With PW91, we obtain for Fe₃Sn in Pm-3m an atomic volume of 14 Å3/atom. In the lab, Fe3Sn (P63/mmc) shows a volume of 13.98 Å³/atom (diffraction).

With MACE-MPA-0 (machine-learned potential), we obtain for SbPbPO₆ in P312 an E_f of -1.7 eV per atom.

Calculations on Li₂TaNbO₆ in C2 ([001] axis strained uniaxially by +1%) with PBE0@PBE yield a theoretical lowest direct band-gap energy E_dir of 6.604 eV.

With HSE06@PBE, we obtain for GeSi₅N₈ in Pm a theoretical lowest direct band-gap energy E_dir of 5.827 eV.

With DFT-PBEsol, we obtain for an isolated sheet of Sb₂Te₂Se an electron affinity χ of 4.2 eV.

With r2SCAN+D3(BJ), we obtain for NbW₃S₇Se in P3m1 ([11-20] axis strained uniaxially by +1.6%) an average lateral strain of -0.313 %.

With WC, we obtain for LiTl₃Ga₃Bi in P4mm an atomic volume of 24 Å3/atom.

Calculations on PbZnSSe in R3m with DFT-PBE yield a frequency of the lowest Γ-point optical mode (negative values denote imaginary frequencies) of 28.34 cm^-1.

With DFT-PBEsol, we obtain for Li₅SbO₅ in C2/m a mass per unit volume of 3.666 g cm⁻³, a mean NN distance of 1.965 angstrom, a cell length a of 9.672 angstrom, a b lattice parameter of 4.035 angstrom, a c-axis length of 5.804 angstrom and a conventional unit cell angle β of 109.0 degrees. As measured, Li5SbO5 (C2/m) has a = 9.724, b = 3.984, c = 5.792 Å (powder neutron diffraction, on the paper's own axes).

Calculations on 3C-silicon carbide in F-43m ((001) plane strained biaxially by +1%) with DFT-PBE yield a frequency of the lowest Γ-point optical mode (negative values denote imaginary frequencies) of 763.9 cm^-1.

With DFT-PBE, we obtain for LiHF₂ (lithium bifluoride) in R-3m a mass per unit volume of 2.147 g cm⁻³, a mean NN distance of 1.373 angstrom, a cell length a of 3.049 angstrom, a c-axis length of 13.24 angstrom and an average Li-site bond length (6 nearest neighbors) of 2.055 angstrom. Experimentally, LiHF2 (R-3m) has a density of 2.22 g/cm³ and a = 3.003, c = 13.186 Å (CsCl2I type).

Calculations on PdMg in P4/mmm with PET-MAD-S 1.6 (machine-learned potential) (remark: doubtful: it relaxed to a cell whose proportions differ from the given one's by over 8%) yield a polycrystalline shear modulus in the Voigt-Reuss-Hill approximation of 31.11 GPa, an aggregate Young's modulus Y (VRH) of 83.88 GPa, a ΔE relative to the CsCl-type structure of -0.49 meV atom⁻¹, a Hill-averaged Poisson ratio of 0.348, a longitudinal wave velocity of the polycrystalline aggregate of 4.395 km s⁻¹ and a v_t (polycrystal) of 2.120 km s⁻¹.

Calculations on Hf₅NbCN₅ in P3m1 (pressure: 8 GPa) with DFT-PBE yield an electronic density of states near the Fermi level (within about 0.4 eV) of 0.293 states/eV per atom.

Calculations on CuAsCl₄ in C2/m with PBEsol0 yield a theoretical lowest direct band-gap energy E_dir of 2.437 eV.

Calculations on B2 MnRh with DFT-PBE (remark: doubtful) yield an average Fermi velocity of 3.701 10⁵ m/s.

With SevenNet-l3i5 (machine-learned potential), we obtain for TiCo₂Al in P4/mmm a frequency of the lowest Γ-point optical mode (negative values denote imaginary frequencies) of 148.3 cm^-1.